Fe₃Ga (space group #71), +2% [010] uniaxial strain, lateral dimensions fixed
functional: HSE06 hybrid DFT
total magnetic moment per atom: 2.19 μ_B/atom

MgRuO₄F (space group #12)
functional: HSE06 hybrid DFT
total magnetic moment per atom: 0.14 μ_B/atom

MnGa (space group #221)
functional: MS-PBEl
total magnetic moment per atom: 1.67 μ_B/atom

PtCo₄Pd (space group #10), using the MnCo₄Pd cell parameters
functional: r2SCAN meta-GGA
total magnetic moment per atom: 1.34 μ_B/atom

GeMoO₄ (space group #109)
functional: DFT (PBEsol)
total magnetic moment per atom: 0.26 μ_B/atom

Ti2MnRu (space group Fm-3m)
functional: rMS-RPBEl
total magnetic moment per atom: 0.10 μ_B/atom

Ni₅Al (space group #65)
functional: MS-B86bl
total magnetic moment per atom: 0.35 μ_B/atom

Ni2In-type MnCoGe, [112̄0] axis strained uniaxially by +3%
functional: HSE06 hybrid DFT
total magnetic moment per atom: 1.61 μ_B/atom
experiment: unstrained MnCoGe (Ni2In type, P63/mmc): saturation moment per atom 0.92 μB (approximate)

TaIrCoNi (space group #119), using the TaIrPtNi cell parameters
functional: HSE06 hybrid DFT
total magnetic moment per atom: 0.72 μ_B/atom

VMn2Ga (space group I4/mmm)
functional: DFT (PBEsol)
remark: doubtful
total magnetic moment per atom: 0.48 μ_B/atom
experiment: VMn2Ga (Fm-3m): saturation moment per atom 0.47 μB (polycrystal, 5 K, magnetometry)

ordered Co₄Sn₀.₅Ge₀.₅ (space group #12)
functional: r2SCAN meta-GGA
total magnetic moment per atom: 1.31 μ_B/atom

Heusler MnCo₂Ge, at 7.5 GPa
functional: HSE06 hybrid DFT
total magnetic moment per atom: 1.31 μ_B/atom
experiment: MnCo2Ge (Fm-3m) at ambient pressure: saturation moment per atom 1.27 μB (low temperature compared to Tc, SQUID magnetometry)

MnCo3B2 (space group Fmm2)
functional: r2SCAN meta-GGA
total magnetic moment per atom: 1.10 μ_B/atom

YMn2SiP (space group I4mm)
functional: HSE06 hybrid DFT
total magnetic moment per atom: 1.43 μ_B/atom

Na2RuCl6 (space group R-3)
functional: OFR2
total magnetic moment per atom: 0.22 μ_B/atom

Sr₂IrRuFe₂Ge₄ (space group #21)
functional: LDA+SOC
total magnetic moment per atom: 0.16 μ_B/atom

MnSnN₂ (space group #122), using the ZnSnN₂ cell parameters
functional: TASK
total magnetic moment per atom: 1.25 μ_B/atom

Heusler Co2MnGa (space group Fm-3m), +3% uniaxial strain along [111]
functional: DFT-LDA
total magnetic moment per atom: 1.01 μ_B/atom
experiment: unstrained Co2MnGa (Fm-3m): saturation moment per atom 1.035 μB (5 K, magnetometry)

CoNiAgIr (space group #25), [010] axis strained uniaxially by -0.5%
functional: MS-PBEl
total magnetic moment per atom: 0.85 μ_B/atom

ZrTaFe₂ (space group #123), using the ZrTaRu₂ cell parameters
functional: r2SCAN meta-GGA
total magnetic moment per atom: 0.50 μ_B/atom

ScTiMn₄ (space group #216)
functional: WC
total magnetic moment per atom: 0.26 μ_B/atom

NaMgCuF₆ (space group #149)
functional: r2SCAN meta-GGA
total magnetic moment per atom: 0.22 μ_B/atom

CaFe2Si2 (space group I4/mmm), -1% uniaxial strain along [100]
functional: DFT-LDA
total magnetic moment per atom: 0.54 μ_B/atom

Sc₅Co₄Ni (space group #123), [100] axis strained uniaxially by +1.6%
functional: HISS
total magnetic moment per atom: 0.17 μ_B/atom